Calculated properties

## CuNi2Pt (No. 156)
EAM (force field) results
VRH shear modulus G: 53.35 GPa
isotropic Young's modulus in the Voigt–Reuss–Hill (VRH) scheme: 143.7 GPa
elastic constant C11: 249.4 GPa
elastic constant C12: 149.6 GPa
elastic constant C13: 94.84 GPa
elastic constant C33: 238.0 GPa

## Hf2N6NbVZr2 (No. 156), superlattice with 1/1 periodicity
PET-OMat-S (machine-learned potential) results
remark: not the ground state
VRH shear modulus G: 124.7 GPa
isotropic Young's modulus in the Voigt–Reuss–Hill (VRH) scheme: 319.8 GPa
elastic constant C11: 390.9 GPa
elastic constant C12: 147.5 GPa
elastic constant C13: 188.2 GPa
elastic constant C33: 369.0 GPa

## GaNb6Sb (No. 115), superlattice with 2/2 periodicity
PET-OMAD-S (machine-learned potential) results
VRH shear modulus G: 65.40 GPa
isotropic Young's modulus in the Voigt–Reuss–Hill (VRH) scheme: 172.2 GPa
isotropic Poisson ratio (VRH): 0.317
polycrystalline longitudinal elastic wave velocity vl: 5.229 km s⁻¹
polycrystalline transverse sound velocity: 2.708 km s⁻¹
Debye characteristic temperature from elastic data: 348.1 K

## Fe2Co2PdPtNi2 (Pmmm), 1 + 1 superlattice
EAM (force field) results
VRH shear modulus G: 53.37 GPa
isotropic Young's modulus in the Voigt–Reuss–Hill (VRH) scheme: 144.7 GPa

## Al2As2GaN2Sb (No. 156), superlattice with 1/1 periodicity
MACE-MPA-0 (machine-learned potential) results
VRH shear modulus G: 13.22 GPa
isotropic Young's modulus in the Voigt–Reuss–Hill (VRH) scheme: 37.59 GPa
elastic constant C11: 107.7 GPa
elastic constant C12: 81.84 GPa
elastic constant C13: 60.62 GPa
elastic constant C33: 104.4 GPa

## GaP
WC results
VRH shear modulus G: 53.66 GPa
isotropic Young's modulus in the Voigt–Reuss–Hill (VRH) scheme: 132.9 GPa
elastic constant C11: 135.1 GPa
elastic constant C12: 59.27 GPa
elastic constant C44: 67.73 GPa
isotropic Poisson ratio (VRH): 0.238
observed: shear modulus = 55.3 GPa (isotropic average of measured elastic constants), Young's modulus = 140 GPa, C11 = 141.2 GPa (cubic ZnS structure), C12 = 62.03 GPa, C44 = 70.47 GPa (zincblende, single crystal, 300 K, n-type, 1-8e16 cm-3), Poisson's ratio = 0.31 (single crystal)

## TiCrN2 (P4/nmm), 2 + 2 superlattice
MACE-MPA-0 (machine-learned potential) results
remark: not the ground state
VRH shear modulus G: 96.32 GPa
isotropic Young's modulus in the Voigt–Reuss–Hill (VRH) scheme: 248.8 GPa
isotropic Poisson ratio (VRH): 0.291
polycrystalline longitudinal elastic wave velocity vl: 7.492 km s⁻¹
polycrystalline transverse sound velocity: 4.064 km s⁻¹
Debye characteristic temperature from elastic data: 646.6 K

## BaSrTiSnO6 (P4/mmm), 2 + 2 superlattice
SevenNet-l3i5 (machine-learned potential) results
VRH shear modulus G: 94.89 GPa
isotropic Young's modulus in the Voigt–Reuss–Hill (VRH) scheme: 235.4 GPa
elastic constant C11: 276.7 GPa
elastic constant C12: 86.22 GPa
elastic constant C13: 88.94 GPa
elastic constant C33: 280.4 GPa